DFT results

Crystal & Symmetry & Case & experiment & Theory & Remark & top zone-centre optical mode [1/cm] \\
\hline
In5AlP4Sb2 & #156 & uniaxial [1-100] strain of +1.5%, laterally clamped & - & GAM & without LO-TO splitting & 410 \\
Ta8AlGaGe2 & #89 & - & - & r2SCAN & without LO-TO splitting & 423 \\
W2RuNi & #25 & uniaxial [001] strain of +2%, laterally clamped & - & PET-OMat-S (machine-learned potential) & without LO-TO splitting & 216 \\
LaNiGa5 & #123 & - & - & GAM & without LO-TO splitting & 225 \\
Hf2V3Pt & #166 & uniaxial [0001] strain of +1.5%, laterally clamped & - & PBEsol & without LO-TO splitting & 320 \\
MgS2 & #58 & - & - & HISS+SOC & without LO-TO splitting & 551 \\
HfTiCu & P4/mmm & - & - & PBEsol & without LO-TO splitting & 259 \\
ZrAgIn2 & #123 & - & - & LDA & without LO-TO splitting & 205 \\
BaSr2NiO4 & #15 & at 5 GPa & - & r2SCAN & without LO-TO splitting & 658 \\
Ra2Fe4AsP3 & Amm2 & - & - & PET-MAD-S 1.6 (machine-learned potential) & without LO-TO splitting & 417 \\
Pt5Al3 & #65 & - & - & PET-OMat-S (machine-learned potential) & without LO-TO splitting & 358 \\
Al6PAs2Sb3 & #156 & - & - & PET-MAD-S 1.6 (machine-learned potential) & without LO-TO splitting & 419 \\
Y2HfTi3Ir4 & C222 & +1.6% uniaxial strain along [100], other dimensions held & - & r2SCAN & without LO-TO splitting & 315 \\
AgIn2AsS2 & #119 & - & - & PBEsol+D3 & without LO-TO splitting & 303 \\
ZnTe & P6422 & +1.2% biaxial strain in the (11-20) plane & unstrained ZnTe (zinc blende, F-43m): highest zone-centre phonon 177 cm⁻¹ (single crystal, 300 K, off-resonance Raman) & HSE06 & without LO-TO splitting & 184 \\
RhIn2 & Cmc21 & - & - & PBEsol & without LO-TO splitting & 228 \\
In2GeO & #122 & - & - & PBEsol & without LO-TO splitting & 330 \\
K2BaSnI6 & #146 & uniaxial [11-20] strain of +1.6%, laterally clamped & - & MACE-MPA-0 (machine-learned potential) & without LO-TO splitting & 97 \\
L12 TiIr3 & Pm-3m & at 5 GPa & - & r2SCAN & without LO-TO splitting & 219 \\
BaO2 & #71 & - & BaO2 (I4/mmm): highest zone-centre phonon 843 cm⁻¹ (powder, Raman) & optB88-vdW & without LO-TO splitting & 799 \\
Ag2GaTlO4 & #164 & - & - & PBEsol & without LO-TO splitting & 637 \\
ZrWO4 & Pc & - & - & PET-OMat-S (machine-learned potential) & without LO-TO splitting & 727 \\
SrGaBS4 & #125 & - & - & HSE06 & without LO-TO splitting & 667 \\
NaSeO4 & P-1 & - & - & MACE-MPA-0 (machine-learned potential) & without LO-TO splitting & 836 \\
ZrVI6 & #162 & at 8 GPa & - & PET-OMat-S+D3(BJ) (machine-learned potential) & not the ground state; without LO-TO splitting & 255 \\
AgZrZn2 & P4/mmm & - & - & PET-MAD-S 1.6 (machine-learned potential) & without LO-TO splitting & 202 \\
MgZn4Se3Te2 & #160 & - & - & HSE06 & without LO-TO splitting & 311 \\
HfZrW2Ge2 & #107 & at the lattice parameters of HfZrV2Ge2 & - & r2SCAN & without LO-TO splitting & 282 \\
AgIn2BiS2 & #119 & - & - & PBEsol & without LO-TO splitting & 260 \\
MnFeNiGa & #216 & at 10 GPa & - & PBEsol & without LO-TO splitting & 284 \\
Hf2TiMnAl3 & P6mm & - & - & MACE-MPA-0 (machine-learned potential) & without LO-TO splitting & 385 \\
beta-Mg2V2O7 & - & uniaxial [100] strain of +1.6%, laterally clamped & - & r2SCAN & without LO-TO splitting & 1033 \\